orthorhombic barium disilicide (Pnma) by HSE06 => calculated minimum direct band gap 1.486 eV [measured: BaSi2 (Pnma): smallest direct gap 1.39 eV (film, 500 nm, 295 K, direct absorption edge from photocurrent spectrum)]
SrW2O6 (C2/m) by HISS+SOC => calculated minimum direct band gap 3.127 eV, modulus of rigidity (Hill average) 54.97 GPa, Hill Young's modulus EH 142.8 GPa, VRH Poisson's ratio 0.299, longitudinal wave speed cL in a polycrystal 5.104 km s⁻¹, vt (polycrystal) 2.734 km s⁻¹
MgOsO4 (Pnc2) by revTPSS (remark: doubtful: it includes the strain energy of another functional's geometry) => ΔHf -1.45 eV/atom
Al3As2Sb (I-4m2) by HSE06 => calculated band-gap energy 1.80 eV
Ca2Pb3O8 (C2/m) by HSE06 => calculated band-gap energy 2.48 eV
ZnGeO3 (Amm2), +0.8% uniaxial strain along [010] by PBEsol => volume 14.3 Å^3/atom
BaAgO2 (Cmcm), fixed BaRhO2 cell by PBEsol => N(E) within ~0.2 eV of EF 0.632 states/eV per atom
CaHOF (R3m) by r2SCAN => cell length a 3.576 Å, unit cell dimension c 14.83 Å, density ρ 2.308 g/cm³, mean nearest-neighbour distance 1.524 Å, average distance d_avg from Ca to the 6 nearest atoms 2.322 Å
Mg4GeTe3S2 (Cm) by MACE-MPA-0 (machine-learned potential) => ΔHf -0.83 eV/atom
TaTi2AlB (P4/mmm) by r2SCAN => volume 15.6 Å^3/atom
KRb3Pt2H4 (P-4m2), -0.8% uniaxial strain parallel to [100] by AM05 => calculated band-gap energy 1.81 eV
strontium peroxide (SrO2) (Immm), -1% uniaxial strain parallel to [100] by MACE-MPA-0+D3(BJ) (machine-learned potential) => volume 15.3 Å^3/atom [measured: unstrained SrO2 (I4/mmm): volume 13.76 Å³/atom (diffraction)]
Cs2TlInCl4 (P2/m) by HSE06 => calculated minimum direct band gap 3.954 eV
RbKPb2S3 (Cm) by PBEsol => bulk modulus B0 16 GPa
RaPbWO6 (P312) by PET-MAD-S 1.6 (machine-learned potential) => modulus of rigidity (Hill average) 32.63 GPa, Hill Young's modulus EH 85.77 GPa, elastic modulus C11 170.0 GPa, elastic modulus C12 97.17 GPa, elastic modulus C13 45.85 GPa, elastic modulus C33 72.06 GPa
Sc3GaAl2N6 (P-3m1) by r2SCAN (remark: without LO-TO splitting) => highest-frequency Γ mode without LO–TO splitting 760 1/cm
GaAlAsSb (P3m1) by PBEsol => elastic modulus C44 30.26 GPa, VRH Poisson's ratio 0.264, estimated Vickers hardness (empirical correlation) 5.093 GPa, longitudinal wave speed cL in a polycrystal 4.710 km s⁻¹, vt (polycrystal) 2.669 km s⁻¹, Debye temperature from elastic constants 299.3 K
In3Ga2P3Sb2 (R3m) by WC (remark: doubtful: it includes the strain energy of another functional's geometry) => ΔHf -0.09 eV/atom
RbF2 (I4/mmm) by AM05 (remark: without LO-TO splitting) => highest-frequency Γ mode without LO–TO splitting 419 1/cm
ordered chalcopyrite zinc tin phosphide, +0.8% biaxial strain parallel to (100) by PBEsol => wavenumber of the lowest-lying optical phonon at the Brillouin zone centre (negative if imaginary) 80.29 1/cm, average lattice thermal conductivity at 300 K 37.61 W m-1 K-1, lattice thermal conductivity perpendicular to the c axis at 300 K 36.86 W m-1 K-1, c-axis phonon thermal conductivity κph at T = 300 K 39.10 W m-1 K-1, orientation-averaged phonon thermal conductivity at 300 K for isotopically pure material 43.21 W m-1 K-1 [measured: unstrained ZnSnP2 (I-42d): thermal conductivity 4.2 W/(m K) (polycrystal, 300 K, flash thermal diffusivity)]
HfNb2Mn (Immm) by PBEsol => bulk modulus B0 179 GPa
CuTi2As3 (P-4m2), fixed CuHf2As3 cell by WC => N(E) within ~0.2 eV of EF 0.596 states/eV per atom
Hf4CN3 (Cmmm) by r2SCAN => calculated band-gap energy 0.00 eV
CdI2-type vanadium diiodide by evGW0@r2SCAN (remark: doubtful: the step to a band edge, which was taken from another method's bands, may not hold here) => calculated band-gap energy 3.37 eV
SrHfPdAs2 (I-4m2) by PBEsol => volume 22.0 Å^3/atom
ZrTi2S3H3Br3 (Cm) by r2SCAN+D3(BJ) => volume 16.4 Å^3/atom
Y2ZnIn (Fm-3m), +0.5% biaxial strain parallel to (110) by HSE06 => volume 25.1 Å^3/atom
Fr2AgSbBr2Cl4 (I4/mmm) by HISS => calculated band-gap energy 2.27 eV
Cd4Zn3Se7 (R3m) by Stillinger-Weber (force field) => modulus of rigidity (Hill average) 30.01 GPa, Hill Young's modulus EH 77.03 GPa, elastic modulus C11 110.7 GPa, elastic modulus C12 41.58 GPa, elastic modulus C13 33.80 GPa, elastic modulus C33 95.83 GPa
Ca2ZnSi (Amm2) by PBEsol => wavenumber of the lowest-lying optical phonon at the Brillouin zone centre (negative if imaginary) 133.8 1/cm, electron-phonon coupling parameter 0.223, electronic mean free path ℓ at 300 K 8.692 nm
wurtzite BP (P63mc), +0.75% biaxial strain in the (11-20) plane by GFN1-xTB (tight binding) (remark: without LO-TO splitting) => highest-frequency Γ mode without LO–TO splitting 783 1/cm [measured: unstrained BP (zinc blende, F-43m): highest zone-centre phonon 794 cm⁻¹ (300 K, Raman scattering)]
Ga2AlBP4 (R3m), -1.5% biaxial strain in the (11-20) plane by r2SCAN => volume 17.8 Å^3/atom